We ran HSE06 hybrid DFT on wurtz-stannite Cu₂MnSiS₄ and found that its calculated max. energy gap near EF is 2.408 eV, its calculated energy separation between the highest filled and lowest empty states is 2.408 eV and its largest local spin magnetic moment μ_spin is 4.434 Bohr magnetons. In the lab, it shows an ordered moment of 4.1 μB (for Mn, 2 K, neutron powder diffraction). We ran DFT (PBEsol) on Ba₂SeH₂ [P3̄m1] and found that its compression modulus is 34 GPa. When PtPdNi₂Si₂ [P4mm] is calculated with r2SCAN meta-GGA, the unit-cell parameter a is 3.544 angstrom, the c-axis length is 6.018 angstrom, the density is 10.44 g/cm^3, the mean nearest-neighbour distance is 2.319 angstrom and the mean Pd–neighbor distance (13 nearest neighbors) is 2.774 angstrom. When In₅AlAs₆ [R3] is calculated with DFT (PBEsol), the heat of formation is -0.2 eV/atom. We ran optB88-vdW on a neutral Se-on-Ge antisite (site 2 of 3) in Ge3Sb2Se2Te4 [Cm] (33-atom cell, from the pure elements) (remark: doubtful: it includes the strain energy of another functional's geometry) and found that its E_form is 1.2 eV. When Pt₄S₂Se₃Te₃ [Cm] is calculated with r2SCAN meta-GGA, the electronic density of states near the Fermi level (within about 0.4 eV) is 0.306 states/eV per atom. When a (110)-oriented slab of La₅AgZn₄ (≈8 Å thick, Ag → Cu substitution at the outermost Ag sites) is calculated with SOGGA, the vacuum work function is 3.1 eV. We ran DFT (PBEsol) on MgAu2Ga [P63/mmc] and found that its heat of formation is -0.5 eV/atom. When an AuAgCu₂(110) slab [Pmmm] (6.6 Å thin film) is calculated with r2SCAN meta-GGA, the mean nearest-neighbour distance is 2.647 angstrom, the film thickness measured between the outermost atomic centers is 4.533 angstrom and the separation of the closest pair of atoms is 2.616 angstrom. When a Pd₂InSb(010) slab [P2₁/c] (9.4 Å thin film) is calculated with DFT-LDA, the vacuum work function is 4.5 eV. We ran r2SCAN meta-GGA on a (010)-oriented slab of dichromium boride (Cr₂B) (≈7 Å thick, Cr → Mn substitution at the outermost Cr sites) (remark: doubtful) and found that its vacuum work function is 4.1 eV. We ran HSEsol on TiMoS₂SeTe [Pm] and found that its calculated energy gap is 0.0 eV. When Mn2Fe3Ni2 [C2/m] is calculated with SCAN+rVV10 (remark: not the ground state), the electronic density of states near the Fermi level (within about 0.2 eV) is 0.943 states/eV per atom, the spin polarisation of the electronic states near the Fermi level is -17.93 % and the largest local spin magnetic moment μ_spin is 2.916 Bohr magnetons. We ran r2SCAN meta-GGA on Mo substituting for Hf in Hf2NbPd9 [P4/mmm] (1 in 4) and found that its electronic density of states near the Fermi level (within about 0.4 eV) is 0.460 states/eV per atom, its spin polarisation of the electronic states near the Fermi level is 40.39 %, its total magnetic moment per cell is 4.423 Bohr magnetons and its largest local spin magnetic moment μ_spin is 2.617 Bohr magnetons. When Pb substituting for Sn (site 2 of 3) in Sn3Ge3Se5Te [P3m1] (1 in 9) is calculated with DFT (PBEsol), the substitution energy E_sub is -0.1 eV. We ran r2SCAN meta-GGA on a neutral oxygen-site vacancy (site 1 of 2) in K₂PbCr₂O₈ [R3̄m] (26-atom supercell) (remark: doubtful) and found that its largest local spin magnetic moment μ_spin is 1.554 Bohr magnetons.